Computed values

AM05 run on BiLaLi2Te4 (No. 10) finished: formation energy = -0.9 eV per atom
MACE-MPA-0 (machine-learned potential) run on Ga4N3P (No. 156) finished: mean atomic volume = 14 Å^3/atom
LDA run on KGeH3 (P21/m) finished: formation energy = -0.2 eV per atom
MACE-MPA-0 (machine-learned potential) run on vanadium(II) oxide (No. 129), [100]–[001] shear strain: +0.75% (remark: doubtful: it relaxed to a cell whose proportions differ from the given one's by over 8%) finished: lowest ω_opt(Γ) (< 0 if imaginary) = 77.74 cm-1
PET-OMat-S (machine-learned potential) run on Zn4SSeTe2 (Cm), -3% uniaxial strain along [010] finished: energy relative to the unstrained structure = 4.882 meV atom⁻¹, uniaxial stress (tension positive) = -2.088 GPa
BLYP run on AlAs2Ga2P (No. 8) finished: hole eff. mass (directional harmonic avg.) = 0.118 m_0
r²SCAN+D4 run on NaCd2InSe4 (I-42m) finished: mean atomic volume = 29 Å^3/atom
HSE06 run on Ag2CuMo2 (No. 107) finished: computed electronic band gap = 0.0 eV
MACE-MPA-0 (machine-learned potential) run on Al3NiPtZnZr3 (No. 174) finished: bulk elastic modulus = 126 GPa
HSE06 run on C3GePbSi2Sn (No. 8) finished: enthalpy of mixing ΔH_mix from the Cm end members GeSi3C3Sn and GePb3C3Sn = 65.20 meV atom⁻¹
PBEsol run on Br4CsK2Rb (No. 10), in the unit cell of CsRbK2Cl4 (remark: without LO-TO splitting) finished: highest optical phonon frequency at Γ = 160 cm-1
r²SCAN run on F6InNi (No. 148), under uniaxial strain of -1.5% in the [0001] direction finished: largest single-site spin moment (m_max) = 2.247 μ_B, energy relative to the unstrained structure = 0.555 meV atom⁻¹, uniaxial stress (tension positive) = -0.899 GPa
WC run on Ga2NP (R3m) finished: mean density of states in a window of roughly ±0.2 eV centred on EF = 0.080 states/eV per atom
PBEsol+DMFT run on Nb2VRh (P4/mmm) finished: largest persistent d-electron local moment in the paramagnet = 0.234 μ_B, instantaneous d-shell moment (maximum over sites) = 1.823 μ_B, m*/m_band = 1.196
PBEsol run on Nb3Pd (No. 65) finished: mean density of states in a window of roughly ±0.2 eV centred on EF = 0.824 states/eV per atom, avg. Fermi velocity vF = 4.627 10⁵ m/s, polarization-averaged intraband plasma energy = 6.095 eV, ρ0λ averaged over transport directions = 7.662 10⁻¹⁶ Ω m²
MACE-MPA-0 (machine-learned potential) run on cubic barium silicide, +2% isotropic strain within the (111) plane finished: lowest ω_opt(Γ) (< 0 if imaginary) = 62.17 cm-1
PBEsol run on NbNiSi (No. 189) finished: mean density of states in a window of roughly ±0.2 eV centred on EF = 0.799 states/eV per atom, GH = 118.7 GPa, aggregate Young's modulus Y (VRH) = 301.4 GPa, C11 = 355.7 GPa, C12 = 133.2 GPa, C13 = 162.3 GPa
rVV10 run on TaWS2Se2 (P3m1) finished: lowest ω_opt(Γ) (< 0 if imaginary) = 19.16 cm-1
PBEsol run on m-lanthanum orthoniobate, +2.4% isotropic strain within the (001) plane finished: mean atomic volume = 14 Å^3/atom; vs lab value: unstrained LaNbO4 (C2/c): volume = 13.85 Å³/atom (diffraction)
PBEsol run on HfInSc (No. 129) (remark: without LO-TO splitting) finished: highest optical phonon frequency at Γ = 207 cm-1
GW (G₀W₀@r²SCAN) run on Cl2F4Rb2S (No. 139), in the unit cell of Cs2SF4Cl2 finished: computed minimum direct band gap = 4.902 eV
HSE06 run on Ge2TaV2Zr (No. 99) finished: mean atomic volume = 16 Å^3/atom
SevenNet-0 (machine-learned potential) run on AgAlO2 (Pna21) finished: formation energy = -1.9 eV per atom
PET-MAD-S 1.6 (machine-learned potential) run on Ca6Se8Zr (No. 225), -2.25% isotropic strain within the (001) plane (remark: without LO-TO splitting) finished: highest optical phonon frequency at Γ = 280 cm-1
r²SCAN run on SiTiZn2 (No. 123) finished: mean atomic volume = 14 Å^3/atom
TM run on MgO4Ti2 (No. 227), +3% biaxial strain in (110), no Poisson relaxation finished: mean density of states in a window of roughly ±0.4 eV centred on EF = 0.658 states/eV per atom, energy relative to the unstrained structure = 22.23 meV atom⁻¹, average in-plane stress (σxx + σyy)/2 (tensile > 0) = 10.75 GPa
PBEsol run on HfIn2MgO6 (No. 146), -4.5% strain along [11-20], no Poisson relaxation finished: lowest ω_opt(Γ) (< 0 if imaginary) = 122.9 cm-1
PBEsol run on Cu3Zr2 (No. 129) finished: mean atomic volume = 16 Å^3/atom
r²SCAN-L run on AgBrCl3Na3 (No. 221) finished: enthalpy of mixing ΔH_mix from the Pm-3m end members Na4Cl3Br and Ag4Cl3Br = 6.803 meV atom⁻¹
BEEF-vdW run on Mo2Ti (No. 65) finished: mean density of states in a window of roughly ±0.2 eV centred on EF = 1.180 states/eV per atom
mTASK run on F6NO2P (No. 12) finished: computed electronic band gap = 4.7 eV
B1WC run on hafnium(IV) oxide (No. 137), -1.5% isotropic strain within the (110) plane finished: computed electronic band gap = 6.1 eV; vs lab value: unstrained HfO2 (phase not stated): band gap = 5.6 eV